Computed values

ordered Ge2.5Si0.5N4 (space group I-4), +2% (001) biaxial strain, out-of-plane dimension fixed | PET-OMAD-S (machine-learned potential) | energy relative to the unstrained cell: 11.62 meV/atom | mean in-plane stress, positive in tension: 8.162 GPa
Mo-Cr-Sn compound MoCrSn4 (space group P6222) | GGA-PBE | calculated gap between filled and empty bands at the mesh's k-points, which can be wider than the band gap (0 if under 0.1 eV): 0.00 eV
sodium antimonide NaSb (space group F-43m) | PBE+D3 | calculated band gap: 0.0 eV; vs experiment: NaSb (P21/c): band gap = 0.82 eV
Pt (space group Im-3m) | GGA-PBE | volume: 16 Å³/atom; vs experiment: Pt (Fm-3m): volume = 15.08 Å³/atom (diffraction)
lead aluminum telluride PbAl2Te4 (space group I422) | GGA-PBEsol (remark: without LO-TO splitting) | highest zone-center phonon frequency: 336 cm-1
ordered Hf0.5Zr0.5Se2 (space group P21/m) | HSE06@PBE | calculated band gap: 1.3 eV
VFeP2S6 (space group C2), at 2 GPa | rVV10 | longest distance from Fe to its first shell of neighbours: 2.662 Å | change in volume: -4.862 %
In2GaAlO6 (space group P-6m2), +3% uniaxial strain along [11-20], other dimensions held | HSE06+D3(BJ)-ATM | calculated smallest direct gap: 3.840 eV
Ni2AsBi (space group P-6m2), biaxially strained by -0.75% in the (0001) plane | PET-MAD-S 1.6 (machine-learned potential) | volume: 17 Å³/atom
Cd5HgS6 (space group Cm), +1% biaxial strain in the (001) plane | GGA-PBEsol | calculated band gap: 0.6 eV
CuAu-I-type GaAs0.5Sb0.5 | DFT-LDA (remark: without LO-TO splitting) | highest zone-center phonon frequency: 246 cm-1
niobium titanium vanadium oxide Nb2TiVO8 (space group Cm) | GGA-PBEsol | volume: 13 Å³/atom
ordered AlSb0.5As0.5 (space group P-4m2) | GGA-PBE | mean electron effective mass: 0.11 m_e
Rb3NbS4 (space group I-42m) | HSE06@PBE | calculated band gap: 3.7 eV
titanium ruthenium iridium oxide TiRu2IrO8 (space group P2/m), under uniaxial strain of +1.6% in the [100] direction | GGA-PBEsol | density of states within about 0.4 eV of the Fermi level: 0.598 states/eV per atom
Si4GeC3 (space group P-43m) | DFT-LDA | lattice constant a: 4.621 Å | density: 3.720 g/cm³ | mean distance to the nearest neighbour: 1.977 Å
ordered TiGe0.25Si0.75 (space group R3) | PET-OMat-S (machine-learned potential) | elastic constant C11: 88.80 GPa | elastic constant C12: 186.9 GPa | elastic constant C13: 93.76 GPa | elastic constant C33: 212.2 GPa | elastic constant C44: 4.69 GPa
half-Heusler TiNiSi | r²SCAN | lowest optical phonon at the zone centre (negative if imaginary): 302.1 cm⁻¹
Li8SnO6 (space group R-3), at 9 GPa | GGA-PBEsol | mean electron effective mass: 0.67 m_e
barium zirconium titanium oxide Ba3ZrTi2O9 (space group Pmm2), biaxially strained by +3.6% in the (001) plane | DFT-LDA (remark: doubtful) | hole mass (harmonic mean over directions): 1.285 m_e
lithium indium oxide (space group P63/mmc) | r²SCAN | calculated smallest direct gap: 2.434 eV
CdMnS2 (space group Cm) | PET-OMat-S (machine-learned potential) | volume: 24 Å³/atom
disilicon dinitride oxide (space group Cmc21), under uniaxial strain of -2% in the [100] direction | DFT-LDA | longest distance from Si to its first shell of neighbours: 1.723 Å | mean transverse strain: 0.405 %
ordered W0.5Mo0.5S2 (space group P-6m2), under uniaxial strain of -1% in the [11-20] direction | GFN1-xTB (tight binding) (remark: doubtful: it relaxed to a cell whose proportions differ from the given one's by over 8%) | hole mass (harmonic mean over directions): 0.744 m_e | energy relative to the unstrained cell: 0.937 meV/atom | uniaxial stress, positive in tension: -1.742 GPa